Calculated properties

Cd3Y4Fe2 (P2/m), no spin by HSE -> computed band gap 0.00 eV
PtCu2Al3 (P4/mmm, no. 123) by EAM (force field) (remark: doubtful: it relaxed to a cell whose proportions differ from the given one's by over 8%; without LO-TO splitting) -> top optical phonon 288 cm-1
Pd2PtB2 (C2, no. 5) by mBEEF (remark: doubtful: it includes the strain energy of another functional's geometry) -> energy of formation -0.22 eV/atom
Zr3TaC2 (C2/m, no. 12) by MACE-MPA-0 (machine-learned potential) -> shear modulus (Hill average) 43.71 GPa, Young's modulus (Hill average) 116.7 GPa, highest zone-centre vibration of the computed cell 564.6 cm⁻¹, Poisson's ratio (Hill average) 0.335, longitudinal speed of sound in a polycrystal 4.648 km/s, transverse speed of sound in a polycrystal 2.315 km/s
AgAl2S4 (P-42m) by LDA -> volume 20.5 Å³/atom
W3SnSe8 (P-6m2, no. 187) by rev-vdW-DF2 -> volume 21.7 Å³/atom
C4F12O5Sb2 (C2/c, no. 15), at 1 GPa by DD-PBE0 -> computed smallest direct gap 9.288 eV
Cu2GaAlS2Se2 (C2, no. 5) by LDA+U -> hole mass (harmonic mean over directions) 0.371 m_e
C12H16Cl2AuN4O2 (P-1, no. 2), at 4 GPa by HSE06+D3(BJ) -> computed band gap 0.00 eV
Sc3RuCoGa4 (P-6, no. 174), -1.6% biaxial strain in the (0001) plane by SevenNet-l3i5 (machine-learned potential) -> volume 16.4 Å³/atom
Ni5PbSi (P4/mmm, no. 123) by SevenNet-l3i5 (machine-learned potential) -> bulk modulus 141 GPa
Al4Ru2CoCu (Amm2), on the lattice of Ti4Ru2CoCu by PBEsol+DMFT -> computed band gap 0.00 eV
Y2ScBN4 (I-4m2, no. 119) by TPSS (remark: doubtful: it includes the strain energy of another functional's geometry) -> energy of formation -0.89 eV/atom
Ta3O8 (Pmma, no. 51), +1.5% uniaxial strain along [010] by HSE -> density of states within about 0.4 eV of the Fermi level 0.330 states/eV per atom, energy relative to the unstrained cell 5.811 meV/atom, uniaxial stress, positive in tension 9.092 GPa
ordered GaTe0.5Se0.5 (P6_3mc, no. 186), -0.8% biaxial strain in the (0001) plane by rev-vdW-DF2 (remark: without LO-TO splitting) -> top optical phonon 285 cm-1
orthorhombic tridymite (SiO2) (C2221), -1% uniaxial strain along [100] by MS-B86bl -> mean electron mass 0.56 m_e; vs measured: SiO2 (amorphous): electron mass = 0.5 m_e (film, tunnelling effective mass, thermally grown thin oxide, Fowler-Nordheim tunnelling)
Hf2VS6 (R-3, no. 148), +3% biaxial strain in the (0001) plane, other dimensions held by r²SCAN+D3(BJ) -> net moment 0.11 μB/atom
CsFe2Bi2 (I4/mmm) by GGA-PBEsol -> energy of formation 0.10 eV/atom
Ni3Bi (I4/mmm) by OFR2 -> energy of formation 0.19 eV/atom
ScRu2 (Fd-3m) by HISS -> bulk modulus 216 GPa
YPd6Sb (P4/mmm, no. 123), +1.2% uniaxial strain along [001] by r²SCAN -> mean transverse strain -0.429 %
AlB2-type tantalum diboride (P6/mmm, no. 191), +3% biaxial strain in the (10-10) plane, other dimensions held by PBEsol+SOC -> computed band gap 0.00 eV; vs measured: unstrained TaB2 (P6/mmm): band gap = 0 eV (metallic, no gap)
Ba2RuHgN (P4/mmm, no. 123) by SevenNet-0 (machine-learned potential) -> bulk modulus 47 GPa
ErZn5 (P6/mmm, no. 191) by PBEsol+SOC -> density of states within about 0.2 eV of the Fermi level 1.478 states/eV per atom, largest spin moment on one atom 2.294 μB, largest orbital moment on one atom, in size 3.230 μB
Sr3Ga2As4 (C2/c) by PET-OMAD-S+D3(BJ) (machine-learned potential) -> volume 25.2 Å³/atom
Rb2TiBr5 (P4/mmm) by r²SCAN -> energy of formation -1.84 eV/atom
PtTeSe (Pmn2_1, no. 31) by GGA-PBEsol -> energy of formation -0.24 eV/atom
Sr4SSe3 (Cmmm) by HSE -> volume 30.0 Å³/atom
Mn2Pd3Au3 (Pmmm) by r²SCAN+SOC -> net moment 1.16 μB/atom
Nb2MoReSe8 (P3m1, no. 156) by LDA (remark: doubtful: it includes the strain energy of another functional's geometry) -> energy of formation -0.64 eV/atom
Bi2Te3-type indium(III) telluride by r²SCAN+rVV10 -> volume 30.8 Å³/atom; vs measured: In2Te3 (F-43m): volume = 35.18 Å³/atom (diffraction)
MnCo3Fe2Ni2 (P-4m2, no. 115) by GGA-PBEsol (remark: not the ground state) -> lowest optical phonon at the zone centre (negative if imaginary) 166.0 cm⁻¹